Computed values

formula	symmetry	method	result	experiment
HfZrCl8	P2	r2SCAN+rVV10	net magnetic moment μ 0.00 μ_B/atom	-
diindium monoxide	Pa-3	r²SCAN	formation enthalpy -0.33 eV/atom	-
Mg₈Ti₃TaCO₇N₄	P3m1	r2SCAN, for the best-conducting or the mean polarisation	lowest plasmon energy ħω_p (highest-conductivity or averaged polarization) 1.79 eV	-
Ni₉O₁₀	P-1	r2SCAN+U	V/N 9.4 Å³ per atom	-
Ti₃N₃F₂	I4/mmm	r²SCAN	net magnetic moment μ 0.00 μ_B/atom	-
KNbTe₂	P6₃/mmc	G0W0 from r2SCAN	G₀W₀ onset energy for fast impact ionization by hot electrons 2.3 eV; theoretical G0W0 quasiparticle gap used in the ionisation rate calculation 1.01 eV; onset of fast hole impact ionization (II) in one-shot GW 3.3 eV; one-shot GW lifetime of electrons 15 eV above the bottom of the conduction band 0.44 fs	-
TaB	Cmcm	r²SCAN	bulk elastic modulus 301 GPa	bulk modulus = 302 GPa (compression measurement)
P2O5	P321	r²SCAN	ρ_calc 3.37 g cm⁻³; energy relative to competing phases 89 meV/atom; cohesion energy 5.00 eV/atom	P2O5 (H-form, R3c): density = 2.3 g/cm³; P2O5 (hexagonal, R3c): cohesive energy = 4.9512 eV per atom (0 K)